Simulation summary

Crystal  Space group  Case  observed  Theory  Remark  E_vac − EF [eV]
(100) V8Cr surface  No. 139  4.4 Å thick film  -  DFT-HSE06  -  3.8
(10-10) Ti2CuAl3 surface  No. 194  13.3 Å thick film  -  r²SCAN+D3(BJ)  -  4.1
(001) In2Se surface  No. 63  15.0 Å thick film  -  DFT-r2SCAN  -  4.2
Tc2P3  C2/m  (100) surface, 5.1 Å film  -  r²SCAN+SOC  -  5.0
(110) Mg5Pd4Sn surface  No. 123  6.6 Å thick film  -  r²SCAN+D3(BJ)-ATM  -  4.1
(100) La3Cu surface  No. 62  10.5 Å thick film  -  DFT-PBEsol  -  3.1
(110) PdAg2GaF6 surface  No. 2  6.5 Å thick film  -  HSE12s  -  6.4
TiGe  -  (001) film, about 9 Å thick, with Hf for the outermost Ti  -  DFT-PBEsol  -  3.8
(0001) Co surface  No. 191  8.8 Å thick film  Co (hcp, P63/mmc): work function 5.1 eV ((0001) face, 300 K, photoemission)  optPBE-vdW  -  5.0
(001) Nb6Mo5Mn surface  No. 71  6.7 Å thick film  -  DFT-r2SCAN  -  4.7
(110) Zr4FeGa surface  No. 124  4.6 Å thick film  -  DFT-HSE06  -  3.4
(11-20) Ti2Ir3Sn2 surface  No. 160  8.8 Å thick film  -  DFT-r2SCAN  -  4.3
(100) BaPt4Si4 surface  No. 87  4.2 Å thick film  -  DFT-PBEsol  -  4.6
(101) TaNb2Mo3 surface  No. 123  6.1 Å thick film  -  r²SCAN+SOC  -  3.7
(100) AuAg4In surface  No. 12  4.3 Å thick film  -  DFT-PBEsol  doubtful: the k-mesh, or the interpolation on it, may be too coarse  4.2
Ni5GeS2  No. 139  2D sheet, 2-layer  -  DFT-r2SCAN  -  5.3
Ti8Ta  I4/mmm  (110) surface, 6.1 Å film  -  r²SCAN+D3(BJ)-ATM  -  4.1
Nb2Ru  -  (001)-oriented slab, about 10 Å thick, with aluminum in place of the outermost niobium  -  DFT-HSE06  -  2.9
(110) Sc2ZnGa surface  No. 225  4.7 Å thick film  -  DFT-HSE06  -  3.8
(101) Hf5CuZn4 surface  No. 123  9.5 Å thick film  -  vdW-DF3-opt2  -  4.3
(001) FeCo2Al8 surface  No. 71  15.9 Å thick film  -  DFT-PBEsol  not the ground state  4.5
(101) Ti5Mn4Cu surface  No. 123  11.6 Å thick film  -  SOGGA  doubtful  3.6
Ti6NiAs2  -  (10-10)-oriented slab, thickness t ≈ 12 Å (ordered-cell indices), Hf substitution at the outermost Ti sites  -  DFT-PBEsol  doubtful  3.9
(10-10) δ-Pd2Al3 surface  No. 164  10.9 Å thick film  -  r²SCAN+rVV10  -  4.7